DFT results

crystal; space group; functional; remark; net moment [μB per atom]; lab value
KFeSe2; C2/c, no. 15; r2SCAN; -; 0.00; -
AuScTe3; R-3m, no. 166; r²SCAN+rVV10; -; 0.00; -
Y2CoSnO6; P2_1/c, no. 14; r²SCAN+U+rVV10; -; 0.00; -
Cr5Ge; P4/mmm, no. 123; r2SCAN; -; 0.34; -
MnPd3Au5; Imm2, no. 44; r2SCAN; the magnetic order is undecided; 0.52; -
Ca4Ru3SbO14; R-3m, no. 166; r2SCAN; -; 0.00; -
CrGe4; P4/mmm, no. 123; r2SCAN; the magnetic order is undecided; 0.45; -
NaMo2O4; C2/c, no. 15; r²SCAN+U; -; 0.00; -
Ag2Mg2SiO5; C2; r2SCAN; -; 0.00; -
TcAu2Tl5; P3, no. 143; r2SCAN; -; 0.00; -
Sr2Bi2O7; Imma, no. 74; r2SCAN; -; 0.00; -
W2ReSi; P4_2/mmc, no. 131; r2SCAN; -; 0.00; -
Co4Al; I4/m; r2SCAN; -; 1.30; -
W3Ni; P-1, no. 2; r2SCAN; -; 0.00; -
MgV2S3; P6_3/mmc, no. 194; r2SCAN; -; 0.00; -
manganese diantimonide; Pa-3, no. 205; r2SCAN; -; 1.02; -
W3BC2; P-6m2, no. 187; r2SCAN; -; 0.00; -
manganese monoboride; Cmcm, no. 63; r2SCAN; -; 1.04; saturation moment per atom = 0.77 μB (10 K, vibrating-sample magnetometry)
Li2MgCdHfO5; P1; r2SCAN; -; 0.00; -
V2GaSn; P4/mmm, no. 123; r2SCAN; -; 0.00; -
Ga3WN5; P2_1, no. 4; r2SCAN; -; 0.00; -
MgInZrN3; Pm, no. 6; r2SCAN; -; 0.00; -
manganese(II) fluoride; R-3m, no. 166; r²SCAN+U; the magnetic order is undecided; 0.56; -
La5RuTl2; Pbam, no. 55; r2SCAN; -; 0.00; -